Simulation summary

1. tetragonal CsGa(CN$_2$)$_2$ (space group No. 140): r2SCAN+rVV10 magnetic moment per atom 0.00 Bohr magnetons per atom
2. orthorhombic rubidium hafnium oxide Rb$_2$HfO$_3$ (space group No. 63): r2SCAN+rVV10 mean atomic volume 18.9 Å3/atom
3. tetragonal palladium platinum telluride Pd$_4$Pt$_8$Te$_5$ (space group No. 139): DFT-r2SCAN volumetric mass density 13.43 g cm⁻³, cohesive energy 4.41 eV/atom, DOS at E$_F$ 0.48 per eV per atom
4. cubic intermetallic HfIr$_3$ (space group No. 221): DFT-PBE magnetic moment per atom 0.00 Bohr magnetons per atom
5. LiPrSb2 (space group P4/nmm): r2SCAN+rVV10 (remark: 4f levels left out) calculated electronic band gap 0.00 eV
6. rhombohedral NiFeO$_2$(OH) (space group No. 160): r2SCAN+U+rVV10 mean atomic volume 9.3 Å3/atom
7. tetragonal CaSb$_2$O$_4$ (space group No. 123): r2SCAN+rVV10 calculated electronic band gap 1.42 eV
8. monoclinic sodium tin sulfide Na$_2$SnS$_3$ (space group No. 9): DFT-r2SCAN ΔH$_f$ -0.97 eV/atom
9. trigonal Na$_2$BeF$_4$ (sodium tetrafluoroberyllate) (space group No. 164): DFT-r2SCAN mean atomic volume 11.7 Å3/atom; vs measured: Na2BeF4 (P21/c): volume = 12.51 Å³/atom (diffraction)
10. FeGeOsO6 (space group P312): r2SCAN+U mean atomic volume 10.3 Å3/atom
11. trigonal potassium yttrium silver oxide KY$_5$Ag$_4$O$_{10}$ (space group No. 164): DFT-r2SCAN volumetric mass density 5.45 g cm⁻³, decomposition energy (negative if stable) 2 meV/atom, cohesive energy 5.65 eV/atom
12. cubic intermetallic GdMg$_2$ (space group No. 227): r2SCAN+rVV10 mean atomic volume 26.4 Å3/atom; vs measured: volume = 26.04 Å³/atom (diffraction)